| formula | symmetry | case | functional | remark | highest optical phonon frequency at Γ [cm^-1] | measured |
|---|---|---|---|---|---|---|
| rhombohedral Al2NP | No. 160 | ε_biax = -3% in the (0001) plane | MACE-MPA-0 (machine-learned potential) | without LO-TO splitting | 628 | - |
| cubic PtMg2 | No. 225 | - | MACE-MPA-0 (machine-learned potential) | without LO-TO splitting | 250 | - |
| hcp Ni | - | -1.6% strain applied along the [1-100] axis | GGA-PBEsol | without LO-TO splitting | 306 | - |
| trigonal ScYAlN3 | No. 156 | - | optB88-vdW | without LO-TO splitting | 654 | - |
| cubic Al4PAs3 | No. 215 | - | GGA-PBEsol | without LO-TO splitting | 396 | - |
| hexagonal IrCu | No. 187 | - | PET-OMat-S (machine-learned potential) | without LO-TO splitting | 233 | - |
| orthorhombic Pb4SSe3 | No. 25 | - | vdW-DF-C09 | doubtful; without LO-TO splitting | 184 | - |
| 2H-CrSe2 | - | (0001) biaxial strain, ε∥ = +2%, ε⊥ = 0 | rev-vdW-DF2 | without LO-TO splitting | 385 | - |
| tetragonal Al2AsSb | No. 123 | 2 GPa | GGA-PBEsol | without LO-TO splitting | 292 | - |
| rock-salt ZnTe | - | - | DFT-LDA | without LO-TO splitting | 91 | ZnTe (zinc blende, F-43m): highest zone-centre phonon = 177 cm⁻¹ (single crystal, 300 K, off-resonance Raman) |
| GaAl2BP4 | Pmm2 | - | GGA-PBEsol | without LO-TO splitting | 631 | - |
| hcp Au | P63/mmc | - | optB88-vdW | without LO-TO splitting | 136 | - |